Compound; Symmetry; System; Theory; Remark; Result; expt.
Al1 Ga2 Ho4 Si2; Cmcm; -; r2SCAN meta-GGA; "4f moments left out; the magnetic order is undecided"; net magnetic moment 0.05 μB/atom; -
C18 Sb1 Te3 V2; P3̄m1; -; r2SCAN meta-GGA; -; formation energy -0.06 eV/atom; -
C₄H₂O₂N₄Se₉; C2; -; G0W0@r2SCAN, before the exciton; -; calculated band gap by G0W0, before the exciton 2.84 eV; -
IrO2; Pnma; -; r2SCAN meta-GGA; -; volume 12.0 Å³/atom; IrO2 (P42/mnm): volume = 10.68 Å³/atom (diffraction)
Cr3 K4 O12 Sr1; P3̄; start: r²SCAN; GW (G0W0@r2SCAN); -; calculated band gap 6.11 eV; -
Co11Ni2Pd3; Pm-3m; double counting: fixed, bands: pbesol, kelvin: 600; PBEsol+DMFT at 600 K with a fixed double counting; -; "magnetic ions' share of the states at the poorer edge of the gap by DMFT, taken as 0 if there is no gap or a wide band sets it 0.00 %; mean lasting moment of the Co atoms by DMFT 1.52 μB"; -
Co8 Ir2 Pd9 Sn1; P4/mmm; -; r2SCAN meta-GGA; -; "shear modulus 62 GPa; Young's modulus 168 GPa"; -
CoAlB; Pmmm; -; r2SCAN meta-GGA; -; net magnetic moment 0.00 μB/atom; -
Bi1 Fr5 H2; Ibam; -; r2SCAN+rVV10; -; bulk modulus 10 GPa; -
Co1 F1 Mn8 Ni6 O23; P1; -; HSE06 hybrid DFT; -; net magnetic moment 0.15 μB/atom; -
Nb2 Te4 Zn1; F4̄3m; -; r2SCAN+rVV10; the magnetic order is undecided; "largest atomic moment 0.73 μB; magnetisation 0.12 T; size of the spin polarisation at Fermi level 100 %; lead of parallel spins over the best other order 3.3 meV per magnetic atom"; -
Hf5 Nb3; Immm; -; GGA-PBEsol; -; net magnetic moment 0.00 μB/atom; -
FeGaAl; I4mm; double counting: fixed, bands: r2scan, kelvin: 600; r2SCAN+DMFT at 600 K with a fixed double counting; -; magnetic ions' share of the states at the poorer edge of the gap by DMFT, taken as 0 if there is no gap or a wide band sets it 0.00 %; -
calcium scandate (CaSc₂O₄); Cmcm; -; r2SCAN meta-GGA; -; volume 11.8 Å³/atom; CaSc2O4 (Pnma): volume = 11.80 Å³/atom (diffraction)
boron oxide (B₂O₃); Cmc2₁; -; r2SCAN meta-GGA; -; formation energy -2.51 eV/atom; B2O3 (hexagonal, P3121): formation enthalpy = -1273.5 kJ/mol (298 K)
Be6 Mn23; R3m; -; r2SCAN meta-GGA; -; formation energy 0.00 eV/atom; -
Be2 S3 Zn1; Cc; -; r2SCAN+rVV10; -; "density 3.13 g/cm³; energy above competing phases 15 meV/atom; cohesive energy 4.25 eV/atom"; -
Fe1 Nb2; I4/mmm; (110) facet; r2SCAN meta-GGA; -; work function 4.16 eV; -
rutile hafnium oxide; -; without spin polarization; r2SCAN meta-GGA; -; volume 12.6 Å³/atom; HfO2 (P21/c): volume = 11.53 Å³/atom (diffraction)
Ni1 Se5 Y2 Zn1; R3m; -; r2SCAN+rVV10; -; "density 5.19 g/cm³; energy above competing phases 97 meV/atom; cohesive energy 4.58 eV/atom; states at Fermi level 0.19 per eV per atom"; -
TlNiInI6; P312; -; r2SCAN+U+rVV10; -; net magnetic moment 0.00 μB/atom; -
cubic SrHfO3; Pm-3m; -; r2SCAN meta-GGA; -; net magnetic moment 0.00 μB/atom; -
Co3 Ir1 Mn2; P3m1; -; r2SCAN meta-GGA; -; "density 10.64 g/cm³; energy above competing phases 149 meV/atom; cohesive energy 4.71 eV/atom; states at Fermi level 0.62 per eV per atom"; -
Co2 Pd14 S7; P4̄3m; (100) facet; r2SCAN meta-GGA; -; surface energy 1.18 J/m2; -
silicon monosulfide (SiS); C2/c; -; r2SCAN+rVV10; -; net magnetic moment 0.00 μB/atom; -
Cu2 O4 Ti1; C2/c; -; r2SCAN meta-GGA; -; volume 10.7 Å³/atom; -
Mn8 Nb3 Zr1; P4̄m2; -; r2SCAN meta-GGA; -; formation energy -0.05 eV/atom; -
Li2MgFe2O5; R-3m; -; r2SCAN+U; -; volume 9.9 Å³/atom; -
Al1 Mn3 Ta2; R3̄m; -; r2SCAN meta-GGA; -; volume 14.4 Å³/atom; -
BiPtS3; C2/m; -; r2SCAN+rVV10; -; net magnetic moment 0.00 μB/atom; -
TiO(SO3); P21/c; -; r2SCAN+U+rVV10; -; formation energy -2.21 eV/atom; -
VPt3; Pm-3m; (110) surface; r2SCAN meta-GGA; -; surface energy 2.32 J/m2; -